First-principles data

KHAs2O6 [P2_1/c] by DFT (PBE) => me* 0.56 mₑ
Cd6S3SeTe2 [Pmm2] by DFT (PBEsol) => average volume per atom 28 Å³/atom
MnFeNi6 [Cmmm] by MACE-MPA-0 (machine-learned potential) => average volume per atom 11 Å³/atom
BiCuSeO [P4/nmm], -2% biaxial strain in the (110) plane by DFT (PBEsol) => strain perpendicular to the (110) plane 1.831 %
Ta4VC5 [R-3m], +1% (0001) biaxial strain by PET-OMat-S (machine-learned potential) => E_strain 3.567 meV/atom, mean in-plane normal stress in the tension-positive convention 5.253 GPa
SnSiN2O [Cc] by DFT (PBE) => low-frequency dielectric constant 8
BaLaTi2O6 [Fm-3m], on the lattice of BaLaFe2O6 by DFT (r2SCAN) => density of states within about 0.2 eV of the Fermi energy 0.254 states/eV per atom
AgCuN [P-6m2] by rSCAN => density of states within about 0.2 eV of the Fermi energy 0.378 states/eV per atom, mean magnitude of the group velocity on the Fermi surface 5.457 10⁵ m/s
Sc3Ga2N5 [C2/m] by PET-MAD-S 1.6 (machine-learned potential) => heat of formation -1.4 eV/atom
Mg4CdZnO6 [P2/m] by SevenNet-0+D3(BJ) (machine-learned potential) => bulk elastic modulus 151 GPa
distrontium silicide (Sr2Si) [Fm-3m], at the lattice parameters of Ca2Si by DFT (r2SCAN) => average nearest-neighbor distance 3.103 angstrom, average distance from the Sr site to its 4 nearest neighbors 3.103 angstrom
wurtzite InN [P63mc], +2% biaxial strain in the (0001) plane by DFT (PBEsol) => strain perpendicular to the (0001) plane -1.626 %
W2MoO9 [Cmmm], 5 GPa by DFT (PBE) => maximum distance from W to its first-shell neighbors 1.907 angstrom, relative volume change -2.774 %
CuInSTe [I2_12_12_1] by AM05 => computed band gap 0.0 eV
SnPN3 [Amm2] by PBE0@PBE => computed lowest direct band-gap energy E_dir 3.453 eV
TiCrAlC [P6_3mc] by DFT (PBEsol) => average volume per atom 12 Å³/atom
Lu2Sc2InGa2N7 [Imm2] by DFT (r2SCAN) => density ρ 8.082 g/cm^3, average nearest-neighbor distance 2.200 angstrom, lattice parameter along the a axis 3.186 angstrom, unit-cell edge length b 4.615 angstrom, c-axis lattice parameter 22.14 angstrom, average distance from the Lu site to its 6 nearest neighbors 2.312 angstrom
Fe3Pt2Ni3 [Pmmm] by DFT (PBE) => lattice parameter along the a axis 3.688 angstrom, unit-cell edge length b 3.713 angstrom, c-axis lattice parameter 7.360 angstrom, density ρ 12.09 g/cm^3, average nearest-neighbor distance 2.603 angstrom, shortest Fe nearest-neighbour distance 2.602 angstrom
ZrTiO4 [P21], +3% uniaxial strain along [010], other dimensions held by DFT-LDA => E_strain 11.29 meV/atom, uniaxial stress (+ tensile, − compressive) 11.81 GPa
Sr6GaP5 [P6_3/mcm] by DFT (PBEsol) => average volume per atom 31 Å³/atom
ZrNbCN [P4/mmm], +0.5% biaxial strain in the (001) plane by DFT (PBEsol) => strain perpendicular to the (001) plane -0.148 %
Ba2RuNbO6 [P4/mmm], uniaxially strained by +1% along [110] by WC => density of states within about 0.2 eV of the Fermi energy 0.332 states/eV per atom, spin polarization near the Fermi level -16.76 %, highest spin moment of any atom 0.700 μB
MnWB2 [Amm2] by DFT (PBEsol) => average volume per atom 9 Å³/atom
TiTaSiGe [Pmm2], uniaxially strained by +1% along [010] by DFT (PBEsol) => computed band gap 0.0 eV
Sn3N4 [I-43d] by MACE-MPA-0 (machine-learned potential) => bulk elastic modulus 111 GPa; vs measured: Sn3N4 (γ, spinel, Fd-3m): bulk modulus = 149 GPa (equation of state)
ordered Hf0.5Ti0.5VO4 [Cmm2], +2% (010) biaxial strain by PET-OMat-S (machine-learned potential) => average volume per atom 11 Å³/atom
SnPtTe4 [C2/m] by HSEsol => computed band gap 0.0 eV
CsRbPtCl6 [F-43m] by DFT (PBEsol) => me* 0.76 mₑ
CsCl-type cobalt monosilicide [Pm-3m] by DFT (r2SCAN) => average volume per atom 11 Å³/atom
KLaNbRuO6 [F-43m], uniaxially strained by +1.5% along [111] by SevenNet-l3i5 (machine-learned potential) => average volume per atom 13 Å³/atom
CeLaRu4 [F-43m], 12 GPa by DFT (PBEsol) => lattice parameter along the a axis 7.375 angstrom, density ρ 11.32 g/cm^3, average nearest-neighbor distance 2.755 angstrom, shortest Ru nearest-neighbour distance 2.603 angstrom, maximum distance from Ru to its first-shell neighbors 2.611 angstrom, relative volume change -5.853 %
gallium mononitride (GaN) by DFT (r2SCAN) => average volume per atom 11 Å³/atom; vs measured: volume = 11.52 Å³/atom (diffraction)